Calculated properties

Compound, Space group, System, Method, Result, measured
HfNbSn₂S₈, Cm, biaxially strained by -0.5% in the (100) plane, PBE+D3(BJ), unit-cell edge length a 23.66 Å; lattice parameter b 3.554 Å; c 6.378 Å; ρ_calc 4.912 g/cm^3; mean nearest-neighbour distance 2.508 Å; shortest Hf–X distance (X in the first shell) 2.524 Å, -
Ba₂ScTaO₆, Pmm2, -, DFT-PBEsol, unit-cell edge length a 4.084 Å; lattice parameter b 8.274 Å; c 4.091 Å; ρ_calc 7.167 g/cm^3; mean nearest-neighbour distance 2.156 Å, -
LiAg2Al, Fm-3m, -, DFT-PBEsol, unit-cell edge length a 6.250 Å; ρ_calc 6.792 g/cm^3; mean nearest-neighbour distance 2.706 Å, a = 6.316 Å (diffraction)
RuPdGe₂, Pmn2₁, biaxially strained by +0.75% in the (100) plane, DFT-r2SCAN, unit-cell edge length a 3.208 Å; lattice parameter b 5.796 Å; c 6.626 Å; ρ_calc 9.509 g/cm^3; mean nearest-neighbour distance 2.483 Å; shortest Pd–X distance (X in the first shell) 2.460 Å, -